Q: What does PBE give for ordered Ga0.5Al0.5Sb (space group Cm) (+2% (001) biaxial strain) (remark: doubtful)?
A: The longest Al–X distance (X = first-shell neighbor) is 2.885 Å.

Task: estimate the PBE result for ordered Cs0.5K0.5Br (space group R-3m) (P = 2 GPa).
Answer: bulk modulus B0 21 GPa

Task: estimate the PBE result for GeSi4 (space group R3m) (+2% uniaxial strain along [0001]).
Answer: E_strain 4.259 meV/atom and σ_uniaxial (tensile > 0) 3.274 GPa

Experimentally, unstrained FeSi (B20 (ε), P213) has a band gap of 0.05 eV.
Q: What does HSEsol give for epsilon-FeSi (space group P213) (-0.8% biaxial strain in the (001) plane) (remark: doubtful: the k-points may have missed a band edge, or a crossing of bands)?
A: The calculated bandgap is 1.42 eV.

Task: estimate the PBEsol result for TiPtNi2Si4 (space group Pm) (-0.75% uniaxial strain along [001]).
Answer: D(E) averaged from about 0.2 eV below to about 0.2 eV above EF 0.506 states/eV per atom, E_strain 0.339 meV/atom and σ_uniaxial (tensile > 0) -0.985 GPa

Task: estimate the PBEsol result for YScInN3 (space group P-3m1) (P-3m1 order with 33% unlike pairs).
Answer: effective mass of electrons 0.48 m_e

Q: What does RPBE give for Pb2CdS3 (space group P-3m1)?
A: The bulk modulus B0 is 54 GPa.

Task: estimate the r²SCAN result for NbWAl10 (space group R-3).
Answer: heat of formation -0.23 eV/atom

Q: What does HSE06 give for CuGaSTe (space group R3m) (+2% uniaxial deformation along [0001]) (remark: doubtful: the step to a band edge, which was taken from another method's bands, may not hold here)?
A: The calculated bandgap is 0.94 eV.

Q: What does PBE give for Fe13Mn3 (space group P4/mmm)?
A: The D(E) averaged from about 0.4 eV below to about 0.4 eV above EF is 1.073 states/eV per atom, the spin polarisation near the Fermi level is 42.61 % and the largest on-site spin moment is 2.272 μB.

Q: What does PBE give for PbZnTe2 (space group P3m1)?
A: The calculated smallest direct gap is 1.030 eV.

Q: What does PBEsol give for YIn3N4 (space group Pm-3m) (remark: doubtful)?
A: The D(E) averaged from about 0.2 eV below to about 0.2 eV above EF is 0.035 states/eV per atom.

In experiments on PbTe (Fm-3m), the band gap is 0.29 eV (NaCl type, at L).
Q: What does PBE0 give for rock-salt lead monotelluride (space group Fm-3m)?
A: The calculated bandgap is 1.72 eV.

Experiment gives Sn3SSe5 (alloy, P-3m1) an optical gap of 1.41 eV (300 K, piezoreflectance).
Task: estimate the HSEsol result for Sn3SSe5 (space group P3m1).
Answer: calculated bandgap 1.05 eV

Q: What does PBEsol give for ordered Sn0.5Si0.5O2 (space group F222)?
A: The heat of formation is -1.86 eV/atom.

Q: What does EAM (force field) give for CoAgCu (space group Imm2) (remark: without LO-TO splitting)?
A: The highest-frequency Γ mode without LO–TO splitting is 225 cm-1.

Task: estimate the revTPSS result for FeCo3 (space group Cmmm) (+1.2% biaxial strain in the (001) plane).
Answer: magnetic moment 1.89 μ_B/atom

Task: estimate the r²SCAN result for B2 IrAl (P = 2 GPa).
Answer: calculated bandgap 0.00 eV

Q: What does PBEsol give for CdMnBi2 (space group P4/nmm)?
A: The volume is 23.7 Å³/atom.

Q: What does MACE-MPA-0 (machine-learned potential) give for GdAuSn (space group F-43m) (on the lattice of ScAuSn)?
A: The isotropic shear modulus μ (Hill approximation) is 42.53 GPa, the Young's modulus (Voigt–Reuss–Hill average) is 116.3 GPa, the elastic modulus C11 is 203.9 GPa, the elastic modulus C12 is 118.0 GPa, the elastic modulus C44 is 42.24 GPa and the polycrystalline Poisson's ratio ν (Hill average) is 0.368.

Q: What does PBEsol give for Ca3Cu2O4Cl2 (space group I4/mmm) (+1% (001) biaxial strain)?
A: The volume is 14.1 Å³/atom.

Q: What does PBE give for geikielite (magnesium titanium trioxide) (space group R-3) (remark: doubtful)?
A: The effective mass of electrons is 3.60 m_e.

Task: estimate the PBE+D3(BJ) result for Ga2SeS (space group P-6m2) (-1% biaxial strain in the (0001) plane).
Answer: lowest q = 0 optical phonon frequency ν_opt (minus sign if imaginary) 22.32 cm-1

Q: What does GW (G0W0@PBEsol) give for GeTiO3 (space group Amm2)?
A: The calculated smallest direct gap is 4.002 eV.

Q: What does r²SCAN give for HfTi4V2N7 (space group R3m) (remark: doubtful: it includes the strain energy of another functional's geometry)?
A: The heat of formation is -1.68 eV/atom.

Task: estimate the PBE result for a sheet of Bi4SeTe5 (+1% uniaxial strain along a shortest lattice vector) (remark: doubtful).
Answer: valence band maximum below the vacuum level 5.65 eV

Q: What does PBE give for LaLuAl2O6 (space group Pmma) (Pmma order with 33% unlike pairs)?
A: The volumetric mass density is 7.247 g/cm³, the mean NN distance is 1.982 Å, the unit-cell edge length a is 5.297 Å, the b lattice parameter is 7.572 Å and the cell parameter along the c axis is 5.300 Å.

Q: What does r²SCAN give for MnRu3 (space group P4/mmm) (remark: doubtful)?
A: The D(E) averaged from about 0.2 eV below to about 0.2 eV above EF is 1.216 states/eV per atom and the average electron speed at the Fermi level is 4.557 10⁵ m/s.

In the lab, unstrained Fe0.625Ni0.375 (alloy) shows a saturation moment per atom of 1.914 μB (2 K, mean moment, mainly fcc).
Task: estimate the PBEsol result for Fe5Ni3 (space group C2) (-1.5% uniaxial strain along [010]).
Answer: magnetic moment 1.76 μ_B/atom

Q: What does PBE give for TiGe2O6 (space group C222) (remark: doubtful)?
A: The harmonic average of the effective mass of holes over crystal directions is 3.515 m_e.

Q: What does rigid-ion Morse (force field) give for monocalcium ferrite (space group Cmcm) (-2% uniaxial deformation along [001]) (remark: doubtful: it relaxed to a cell whose proportions differ from the given one's by over 8%)?
A: The E_strain is 3.252 meV/atom and the σ_uniaxial (tensile > 0) is -5.118 GPa.

Q: What does HSE06+D3(BJ)-ATM give for LiBiO2 (space group R-3m)?
A: The calculated bandgap is 2.13 eV.